Simulation summary

crystal  space group  system  method  calculated bandgap energy [eV]  experiment
Cs2K2OIBr  No. 107  -  GW (G0W0 from PBEsol)  2.89  -
α-germanium telluride  No. 160  -2.4% equibiaxial strain in (10-10)  GLLB-SC  0.62  unstrained GeTe (distorted rock salt, R3m): band gap = 0.6 eV
Ca2AsP7  P1  -  GW (G0W0 from PBE)  1.05  -
strontium gallium aluminum telluride (SrGaAlTe4)  No. 125  -  r2SCAN  1.27  -
ordered In0.5Al0.5S  No. 9  lattice fixed to that of InAlSe2  HSE06  2.21  -
scandium indium nitride (Sc2InN3)  No. 71  at 5 GPa  B3PW91  2.57  -
zinc-blende CdSe  F-43m  -  WC  0.39  band gap = 1.7 eV (sphalerite, 300 K, direct)
Pb2H2O2ClBr  No. 156  -  r2SCAN+rVV10  3.33  -